Simulation summary

Within PBEsol+SOC, a sheet of CaMnCl4 (P2/m) (2 layers) is found to have a magnetic moment of 0.83 μB/atom.

Cu2AgNi (R-3m) was studied in HSE06 hybrid DFT (remark: doubtful: it includes the strain energy of another functional's geometry), where its formation energy equals 0.20 eV/atom.

Within r2SCAN meta-GGA, Se-site Br (Br(Se)) (next to 3 Mg and 3 Pb) in PbMgSe2 (C2/m) (site fraction 1/16) is found to have a lattice constant a of 13.70 Å, a lattice constant b of 4.051 Å, a lattice constant c of 7.445 Å, a mean distance from the doped site to its 6 nearest neighbours of 3.088 Å and a change in volume per atom of 0.484 %.

ZnCd3O4 (Cmmm) was studied in MACE-MPA-0 (machine-learned potential), where its formation energy equals -1.19 eV/atom.

Al3Y2Si2 (C2/m) was studied in r²SCAN+SOC, where its volume equals 19.0 Å³/atom. In the lab, Al3Y2Si2 (C2/m) shows a volume of 19.11 Å³/atom (293 K, diffraction).

An atomically thin sheet of Sn5S8Se2 (C2/m) (1-layer-thick film) was studied in r²SCAN+D3(BJ)-ATM, where its formation energy equals -0.50 eV/atom.

A (1 0 0) slab of Al2BAs3 (I-4m2) (5.6 Å thick layer) was studied in SCAN+rVV10, where its calculated band gap equals 0.00 eV.

rutile-type iridium(IV) oxide was studied in DFT (PBEsol), where its density of states within about 0.2 eV of the Fermi level equals 0.472 states/eV per atom.